{"formula": "Ag6V2F9", "sg": "P1, #1", "xc": "r2SCAN+U", "largest atomic magnetic moment [μB]": 1.52, "magnetic polarization J [T]": 0.19, "abs((N_↑ − N_↓)/(N_↑ + N_↓)) at E_F [%]": 55, "FM stabilisation energy against the most favourable competing order [meV per magnetic atom]": 4}
{"formula": "LaY3O6", "sg": "R3", "xc": "PBE", "net magnetization [μ_B/atom]": 0.00}
{"formula": "CaRh2In", "sg": "Fm-3m, #225", "xc": "r2SCAN", "ρ [g/cm3]": 8.49, "energy relative to the most stable decomposition products [meV/atom]": 47, "cohesive energy per atom [eV/atom]": 4.32, "electronic density of states at the Fermi level N(E_F) [per eV per atom]": 0.47}
{"formula": "RbTlMnF5", "sg": "Pmmm", "xc": "r2SCAN+U", "ΔE_f [eV/atom]": -2.70}
{"formula": "Sr2PtH6", "sg": "Cmce", "xc": "r2SCAN", "net magnetization [μ_B/atom]": 0.00}
{"formula": "LuAuOSe", "sg": "Cmme, #67", "xc": "HSE06", "calculated minimum direct band gap [eV]": 0.96}
{"formula": "Mn2SiO4", "sg": "P-42m", "measured": "Mn2SiO4 (Pnma): density 4.1 g/cm³ (293 K)", "xc": "r2SCAN", "ρ [g/cm3]": 3.67, "energy relative to the most stable decomposition products [meV/atom]": 70, "cohesive energy per atom [eV/atom]": 5.56}
{"formula": "ReMn2H6", "sg": "Fm-3m, #225", "xc": "r2SCAN+rVV10", "net magnetization [μ_B/atom]": 0.00}
{"formula": "L12 Mn3Rh", "sg": "Pm-3m, #221", "measured": "ordered moment 3.5 μB (for Mn, triangular structure, neutron diffraction)", "xc": "PBE", "largest atomic magnetic moment [μB]": 2.79, "magnetic polarization J [T]": 0.40, "abs((N_↑ − N_↓)/(N_↑ + N_↓)) at E_F [%]": 32, "FM stabilisation energy against the most favourable competing order [meV per magnetic atom]": -225}
{"formula": "La2SeS2", "sg": "Pnma, #62", "xc": "r2SCAN+D4", "ρ [g/cm3]": 5.39, "energy relative to the most stable decomposition products [meV/atom]": -10}
{"formula": "LaCo2Al2", "sg": "I4/mmm, #139", "xc": "r2SCAN", "largest atomic magnetic moment [μB]": 1.21, "magnetic polarization J [T]": 0.00, "abs((N_↑ − N_↓)/(N_↑ + N_↓)) at E_F [%]": 0.0, "FM stabilisation energy against the most favourable competing order [meV per magnetic atom]": -52.7}
{"formula": "Cs4CuAlTe4", "sg": "I222, #23", "xc": "HSE06, on r2SCAN's cells", "HSE06 gap pressure coefficient ∂E_g/∂p [meV per GPa]": 217.1}
{"formula": "MgMnCl4", "sg": "Fdd2, #43", "xc": "PBE, unrelaxed", "average altermagnetic spin-splitting energy at the PBE level [eV]": 0.092, "maximum altermagnetic spin splitting (PBE) [eV]": 0.42, "largest on-site moment m_max in GGA-PBE [μB]": 4.34}
{"formula": "Li4Sr3Sb4", "sg": "Immm, #71", "measured": "volume 26.35 Å³/atom (diffraction)", "xc": "r2SCAN", "mean atomic volume [Å^3/atom]": 26.2}
{"formula": "Mg2VO4", "sg": "Imma, #74", "xc": "r2SCAN", "ΔE_f [eV/atom]": -2.84}
{"formula": "PdSn3", "sg": "Cmce, #64", "xc": "PBE", "net magnetization [μ_B/atom]": 0.00}